Calculated properties

Task: estimate the r²SCAN result for cubic trivanadium silicide.
Answer: mean atomic volume 12.8 Å3/atom
Measurements on it find a volume of 13.03 Å³/atom (diffraction).

Task: estimate the r²SCAN result for orthorhombic Rh2SrB2 (Fddd, No. 70).
Answer: crystal density 6.94 g/cm³, ΔE vs. competing phases -38 meV atom⁻¹, cohesive energy of the solid 5.66 eV atom⁻¹ and D(EF) 0.18 per eV per atom